Calculated properties

We ran r2SCANh on CdMgO2 (R-3m, No. 166) and found that its volume is 11.1 Å³/atom.
When Ni2TiSi2 (I4/mmm, No. 139) is calculated with r2SCAN+rVV10, the volume is 12.6 Å³/atom.
We ran r2SCAN meta-GGA on AuHgF4 (P-1, No. 2) and found that its volume is 17.5 Å³/atom.
When ZrCl (P-43m, No. 215) is calculated with r2SCAN+rVV10, the volume is 18.8 Å³/atom. Experimentally, ZrCl (R-3m) has a volume of 22.37 Å³/atom (diffraction).
When Ga4Nb (Cmcm, No. 63) is calculated with DFT (PBE), the volume is 16.8 Å³/atom.
When NbO2I (Pnma, No. 62) is calculated with r2SCAN+rVV10, the volume is 21.2 Å³/atom.
When Ti6SiSb (Pm-3, No. 200) is calculated with r2SCAN meta-GGA, the volume is 16.9 Å³/atom.
We ran r2SCAN meta-GGA on Li8B2O7 (P2) and found that its volume is 9.3 Å³/atom.
When Ga4Cr (Im-3m, No. 229) is calculated with r2SCAN meta-GGA, the volume is 17.6 Å³/atom.
When Mg9CaO10 (Pmmm, No. 47) is calculated with DFT (PBEsol), the volume is 9.8 Å³/atom.
We ran r2SCAN meta-GGA on BiOF (P4/nmm, No. 129) and found that its volume is 13.3 Å³/atom. As measured, BiOF (P4/nmm) has a volume of 14.66 Å³/atom (diffraction).
When Zn2Au2Pd (I4/mmm, No. 139) (without spin polarization) is calculated with r2SCAN meta-GGA, the volume is 15.3 Å³/atom.
We ran r2SCAN+rVV10 on V3Ba2O9 (P21, No. 4) and found that its volume is 14.5 Å³/atom. Measurements on it find a volume of 14.70 Å³/atom (diffraction).
We ran DFT (PBE) on Pt2Mo (Immm, No. 71) and found that its volume is 15.4 Å³/atom. When it is measured, the volume is 15.06 Å³/atom (diffraction).
We ran r2SCAN meta-GGA on ReKO4 (I-42m, No. 121) and found that its volume is 18.9 Å³/atom. Measurements on ReKO4 (I41) find a volume of 16.84 Å³/atom (diffraction).
We ran DFT (PBE) on Yb2NiGe (Amm2) and found that its volume is 22.1 Å³/atom.
When Be5Mg2Se2I10 (P1, No. 1) is calculated with r2SCAN meta-GGA, the volume is 31.7 Å³/atom.
We ran r2SCAN meta-GGA on Mn4Ac6P4O7 (P-4m2, No. 115) and found that its volume is 19.9 Å³/atom.
We ran r2SCAN+D3 on Hg4PtCl2 (I4/mcm, No. 140) and found that its volume is 22.0 Å³/atom.
We ran r2SCAN meta-GGA on FeMg5Ge3 (C2/m, No. 12) and found that its volume is 20.5 Å³/atom.
When NaCsAs2O6 (P1, No. 1) is calculated with r2SCAN meta-GGA, the volume is 18.8 Å³/atom.
When Rh2TeBr4Cl (P-1, No. 2) is calculated with r2SCAN+D4, the volume is 25.2 Å³/atom.
When TaKSe2 (P63/mmc, No. 194) is calculated with r2SCAN meta-GGA, the volume is 22.6 Å³/atom.
We ran DFT (PBEsol) on Sn3PbPd2 (Fmm2, No. 42) and found that its volume is 21.2 Å³/atom.